Simulation summary

At the GGA-PBEsol level, Ca2Au2PSb in P3m1 (at 4 GPa) shows a volume of 20.8 Å³ per atom.
According to GGA-PBEsol, copper has a volume of 11.4 Å³ per atom. In the lab, it shows a volume of 11.81 Å³/atom (diffraction).